{"compound": "tetragonal BeAg₂Br₄", "space_group": "I-42m", "method": "HSE06", "volume [Å³ per atom]": 30.6}
{"compound": "orthorhombic CdZn₃Te₄", "space_group": "Pmm2", "method": "PBEsol", "volume [Å³ per atom]": 29.4}
{"compound": "tetragonal Sn₄S₅", "space_group": "I4/m", "system": "+1.2% (110) biaxial strain", "method": "LDA", "volume [Å³ per atom]": 24.1}
{"compound": "RbZnAs", "space_group": "P-6m2", "method": "HSE06", "volume [Å³ per atom]": 28.8}
{"compound": "cubic MgHfPt₂", "space_group": "Fm-3m", "method": "PBEsol", "volume [Å³ per atom]": 16.7}
{"compound": "tetragonal AcSBr", "space_group": "P4/nmm", "system": "uniaxial strain ε = +1.2% along [001]", "method": "PET-MAD-S 1.6 (machine-learned potential)", "volume [Å³ per atom]": 31.6}
{"compound": "Cs2RbSbF6", "space_group": "Fm-3m", "method": "PBEsol", "volume [Å³ per atom]": 22.6}
{"compound": "cubic Sr₂LuPO₆", "space_group": "Fm-3m", "system": "starting from the Fm-3m structure", "method": "LDA", "volume [Å³ per atom]": 11.4}
{"compound": "β-MoNi₄", "system": "-3% (001) biaxial strain", "method": "SevenNet-0 (machine-learned potential)", "volume [Å³ per atom]": 11.5, "experiment": "unstrained MoNi4 (I4/m): volume 11.66 Å³/atom (diffraction)"}
{"compound": "trigonal Cd₅HgSTe₅", "space_group": "P3m1", "method": "PET-OMat-S (machine-learned potential)", "volume [Å³ per atom]": 34.7}
{"compound": "W", "space_group": "Pm-3n", "system": "+0.75% biaxial strain in the (001) plane", "method": "mBEEF", "volume [Å³ per atom]": 15.8, "experiment": "unstrained W (Pm-3n): volume 16.42 Å³/atom (diffraction)"}
{"compound": "orthorhombic TaZrWSi₆", "space_group": "Fmm2", "method": "PET-MAD-S 1.6 (machine-learned potential)", "volume [Å³ per atom]": 14.6}
{"compound": "YN2", "space_group": "C2/c", "method": "HSE06", "volume [Å³ per atom]": 12.4}
{"compound": "hexagonal Au₃Pd", "space_group": "P6₃/mmc", "method": "vdW-DF3-opt1", "volume [Å³ per atom]": 16.6}
{"compound": "tetragonal Al₄SnSiTe₂", "space_group": "I-4", "method": "r²SCAN-L", "volume [Å³ per atom]": 28.2}
{"compound": "monoclinic Al₂In₂PAs₃", "space_group": "C2/m", "method": "r2SCAN", "volume [Å³ per atom]": 20.0}